orthorhombic Pt3Cu2Zn3 [Immm] was studied in r2SCAN, where its density of states within about 0.2 eV of the Fermi energy equals 0.227 states/eV per atom.
Within PET-OMat-S (machine-learned potential), trigonal AuPd2CuSn2 [P3m1] is found to have a cell volume per atom of 17.6 Å³/atom.
Within v2-sregTM, MoSi2-type Ti2Pd [I4/mmm] ([001] axis strained by +1.5%, remaining dimensions unchanged) is found to have a density of states within about 0.2 eV of the Fermi energy of 0.664 states/eV per atom and a mean Fermi velocity ⟨vF⟩ of 4.031 10⁵ m/s.
Within PBEsol, tetragonal NbRu2Fe [P4/mmm] is found to have a density of states within about 0.2 eV of the Fermi energy of 0.805 states/eV per atom, a mean Fermi velocity ⟨vF⟩ of 3.048 10⁵ m/s, a spin polarization P close to the Fermi level of -46.17 %, an isotropic shear modulus μ (Hill approximation) of 94.90 GPa, an isotropic Young's modulus in the Voigt–Reuss–Hill (VRH) scheme of 252.0 GPa and a second-order elastic constant C11 of 354.4 GPa.
Within PBEsol, tetragonal Ti3Au5 [P4/mmm] (shear strain of +0.75% between the [001] and [100] directions) is found to have an E(ε) − E(0) of 0.205 meV/atom and a shear stress of 0.545 GPa.
monoclinic Al8C2S7O [Cm] ((010)-plane biaxial strain: +0.75%) was studied in PBEsol, where its direction-averaged hole mass mh (harmonic mean) equals 1.021 mₑ, its E(ε) − E(0) equals 0.591 meV/atom and its average in-plane normal stress (+ tensile, − compressive) equals 0.747 GPa.
Within PBEsol+SOC, RuFeCoGa [F-43m] is found to have a density of states within about 0.4 eV of the Fermi energy of 0.789 states/eV per atom, a largest local magnetic moment (spin contribution) of 2.740 μ_B and a maximum absolute site-resolved orbital moment m_orb of 0.067 μ_B.
Within PBEsol, rhombohedral UCdO4 ((0001)-plane biaxial strain: +4.5%) is found to have a static εr of 26.2.
Within SCAN+rVV10, tetragonal TaNi2Al5 [I4/mmm] is found to have a density of states within about 0.2 eV of the Fermi energy of 0.276 states/eV per atom.
Within PBEsol, ScAuGa [P-6m2] is found to have a ΔEf of -0.78 eV per atom.
monoclinic Pb4H8N2S2 [C2/c] (same cell size and shape as Sn4H8N2S2) was studied in rVV10, where its calculated min. direct gap equals 1.532 eV.
Within MN15-L, B8 aluminum phosphide is found to have a density of states within about 0.2 eV of the Fermi energy of 0.080 states/eV per atom.
Within r2SCAN, monoclinic Ta5Pd [C2/m] is found to have a cell volume per atom of 17.5 Å³/atom.
rhombohedral CsHgN3O6 [R3] was studied in HSE06 (remark: doubtful), where its direction-averaged hole mass mh (harmonic mean) equals 1.249 mₑ.
C15 LaFe2 [Fd-3m] was studied in r2SCAN, where its ρ equals 7.724 g/cc, its ⟨dNN⟩ equals 2.824 Å, its a equals 7.554 Å and its average of the 6 shortest interatomic distances from the Fe site equals 2.671 Å.
Within r2SCAN, rhombohedral PbZn3Se4 [R3m] is found to have a me* of 0.62 mₑ.
When unstrained AuIn2 (Fm-3m) is measured, the volume is 22.91 Å³/atom (diffraction). Within PBEsol, fluorite-type AuIn2 (-1.5% [111] uniaxial strain) is found to have a cell volume per atom of 23.2 Å³/atom.
Within HSE06, tetragonal Ba2BiI [P4/mmm] is found to have a density of states within about 0.2 eV of the Fermi energy of 0.081 states/eV per atom.
Within r2SCAN, trigonal CoCu3Al6 [P3m1] (-1.5% [1-100] uniaxial strain) is found to have a mean transverse normal strain of 0.331 %.
trigonal SnCd3STe3 [P3m1] was studied in PBEsol, where its ΔEf equals -0.34 eV per atom.
Within r2SCAN, trigonal AlBN2 [P3m1] is found to have an a of 2.857 Å, a unit-cell edge length c of 4.648 Å, a ρ of 3.325 g/cc and a ⟨dNN⟩ of 1.642 Å.
hexagonal UPtSn [P-62m] was studied in HISS, where its net spin moment equals 1.04 μB/atom.
Within r2SCAN+rVV10, orthorhombic KBiHf2O6 [Amm2] (remark: doubtful: it includes the strain energy of another functional's geometry) is found to have a ΔEf of -3.04 eV per atom.
orthorhombic TiPtSi2 [Pmmm] was studied in PBEsol (remark: without LO-TO splitting), where its maximum zone-center phonon frequency (no LO-TO splitting) equals 367 cm-1.
trigonal La2CCl2 [P-3m1] was studied in rVV10, where its cell volume per atom equals 26.3 Å³/atom.
HfFe2Pd9 [P4/mmm] (-1% biaxial strain in the (110) plane) was studied in mTASK, where its net spin moment equals 0.77 μB/atom.
Within MACE-MPA-0 (machine-learned potential), hexagonal VNi7 [P-6m2] is found to have a lowest zone-center optical phonon frequency (negative if imaginary) of 108.0 cm-1.
Within PBEsol, orthorhombic NbWCoCu [Pmm2] is found to have a ΔEf of 0.10 eV per atom.
Within r2SCAN, MnCo2Al2Ga2 [F222] (remark: doubtful: it includes the strain energy of another functional's geometry) is found to have a total energy with respect to the P4mm-ordered phase of 3.047 meV/atom.
trigonal MgCd3Zn2Te6 [P3m1] was studied in r2SCAN, where its lowest zone-center optical phonon frequency (negative if imaginary) equals 19.98 cm-1.
Rh [Fm-3m] (+2% uniaxial strain along [110]) was studied in HSE06, where its density of states within about 0.2 eV of the Fermi energy equals 0.908 states/eV per atom and its mean Fermi velocity ⟨vF⟩ equals 7.805 10⁵ m/s.
IAtCl2 [P-1] (at 0.5 GPa) was studied in r2SCAN+D3(BJ), where its calculated min. direct gap equals 0.634 eV.